Calculated properties

With BEEF-vdW, we obtain for L21 Ni2NbAl an E_form of -0.4 eV per atom.

With RPBE, we obtain for NaYbS2 [R-3m] (remark: in its own antiferromagnetic order) a net spin moment of 0.0 μB/atom. In the lab, it shows a saturation moment per atom of 0.4 μB (in a saturating field, in the basal plane, high-field magnetization).

Calculations on K2EuSiSe5 [P2_1/c] with r2SCAN+rVV10 yield a volume of 28 Å3/atom. Experimentally, it has a volume of 28.44 Å³/atom (171 K, diffraction).

Calculations on chalcopyrite cadmium germanium diarsenide [I-42d] (using the r2SCAN-rVV10 relaxed structure) with LC-ωPBE yield a calculated E_g (direct) of 4.66 eV. Measurements on it find a band gap of 0.57 eV.

With r2SCAN meta-GGA, we obtain for rock-salt europium monoselenide a net spin moment of 3.5 μB/atom. Measurements on EuSe (Fm-3m) find a saturation moment per atom of 3.5 μB.

With r2SCAN+rVV10, we obtain for PbVO2(SeO3)F [Pbca] a cohesive energy (E_c) of 4.77 eV per atom.

With vdW-DF2, we obtain for B2 ruthenium monoaluminide a net spin moment of 0.0 μB/atom.

Calculations on SrGeO3 [Pm-3m] with vdW-DF2 yield a length of lattice vector a of 3.932 Å.

Calculations on α-GeSe [Pnma] with revPBE (remark: it relaxed far from the starting structure) yield an E_form of -0.2 eV per atom. Measurements on GeSe (Pnma) find a formation enthalpy of -50.3 kJ/mol, or -0.261 eV/atom (298.15 K, fluorine combustion calorimetry).

Calculations on RbY(TeO3)2 [Pnma] with DFT (PBEsol) yield a calculated electronic band gap of 3.0 eV.

Calculations on alpha-TeO2 [P41212] with r2SCAN+rVV10, corrected for spin-orbit coupling yield an E_form of -1.1 eV per atom. As measured, TeO2 (P41212) has a formation enthalpy of -77.3 kcal/mol (298 K).

Calculations on Ba2GdNbO6 [I4/m] with PBE0 yield an ε_∞ of 4.24.